{"formula": "Sc2NiAs", "sg": "Amm2, orthorhombic", "case": "biaxial ε∥ = -3%, (001) plane", "xc": "DFT (r2SCAN)", "computed band gap [eV]": 0.00}
{"formula": "PbGe3Si2N8", "sg": "R3m", "xc": "AK13", "computed band gap [eV]": 1.98}
{"formula": "beta-Si3N4", "sg": "P63/m", "case": "+1% biaxial strain in the (0001) plane", "xc": "r2SCAN+rVV10", "computed band gap [eV]": 5.10, "observed": "unstrained Si3N4 (cubic spinel, Fd-3m): band gap 4.8 eV (powder, soft X-ray absorption and emission spectroscopy)"}
{"formula": "MnCo4Ga3", "sg": "R-3m, rhombohedral", "xc": "HSE03", "computed band gap [eV]": 0.00}
{"formula": "Hf2Pd", "sg": "I4/mmm", "xc": "DFT (r2SCAN)", "computed band gap [eV]": 0.00}
{"formula": "rhombohedral BaTiO3", "case": "under 5 GPa", "xc": "DFT (r2SCAN)", "computed band gap [eV]": 2.47, "observed": "BaTiO3 (perovskite, P4mm) at ambient pressure: band gap 3.3 eV (approximate)"}
{"formula": "ordered YP0.5Sb0.5", "sg": "P4/mmm, tetragonal", "xc": "DFT-PBEsol", "computed band gap [eV]": 0.00}
{"formula": "Zn6S3Se2Te", "sg": "P-4m2, tetragonal", "xc": "B1WC", "computed band gap [eV]": 1.93}